Simulation summary

When CrFeCo₄ (P1̄) is calculated with DFT (PBEsol) (remark: doubtful), the mass density is 9.334 g cm⁻³, the average nearest-neighbour interatomic distance is 2.407 angstrom, the lattice parameter along the a axis is 4.621 angstrom, the unit-cell parameter b is 4.621 angstrom, the c-axis length is 6.490 angstrom and the mean interatomic distance between chromium and its 12 nearest neighbouring atoms is 2.434 angstrom.

We ran r2SCAN-L on La3CSb (Pm-3m) and found that its atomic volume is 27.8 Å3/atom.

When Sc₃PdPt₂Sn₃ (P6̄2m) is calculated with PET-OMAD-S (machine-learned potential), the atomic volume is 18.9 Å3/atom.

When the (001) surface of K2NiF4-type Ca2SiO4 (I4/mmm) (5.8 Å film) is calculated with HISS (remark: doubtful: it includes the strain energy of another functional's geometry), the surface formation energy is 0.86 J/m².

When a Pb-on-In substitution (site 1 of 3) in In₆GaAs₇ (I4̄m2) (substituted fraction x = 1/12) is calculated with DFT (LDA), the calculated HOMO-LUMO gap is 0.000 eV.

We ran r2SCAN+D3(BJ)-ATM+SOC on the (1 1 0) surface of W₅RuIr₄ (P4/mmm) (7.8 Å thick film) (remark: doubtful: it includes the strain energy of another functional's geometry) and found that its surface formation energy is 3.91 J/m².

We ran DFT (PBEsol) on Ca₄O₃F₂ (C2/m) and found that its enthalpy of formation is -3.28 eV/atom.

We ran PBEsol+DMFT on the (1 0 1) surface of SmCoSb₂ (P4/nmm) (7.8 Å thick film) (remark: 4f levels left out) and found that its calculated bandgap energy is 0.00 eV.

When La6IrTe2 (P-62m) is calculated with DFT (PBEsol), the enthalpy of formation is -0.92 eV/atom.

We ran PET-OMat-S (machine-learned potential) on a Br-on-S substitution in Sc₄As₂SeS (P2/m) (substituted fraction x = 1/4) and found that its substitutional energy is 1.54 eV.

We ran DFT (PBEsol) on CaGeO3 (R-3) and found that its atomic volume is 11.6 Å3/atom. Experiment gives CaGeO3 (Pnma) a volume of 10.32 Å³/atom (diffraction).

We ran DFT (r2SCAN) on Li₃CuCl₄ (R3m) and found that its lattice parameter along the a axis is 3.845 angstrom and its c-axis length is 37.54 angstrom.

When Mn₃Sn (P6₃/mmc) is calculated with PBEsol+DMFT, the largest local d moment surviving at long times in the paramagnet is 2.017 μB and the max. d-shell μ_inst is 2.685 μB.

When BaSrAu₃ (Amm2) is calculated with DFT (PBEsol), the calculated bandgap energy is 0.00 eV.

When Ru₄Sb₃AsS₄ (P1) is calculated with DFT (r2SCAN), the energy relative to the composition-weighted average of RuAsS and RuSbS in their P21 forms is 7.937 meV/atom.

When Cd₃S₂Te (P3m1) is calculated with r2SCAN+rVV10, the atomic volume is 28.0 Å3/atom.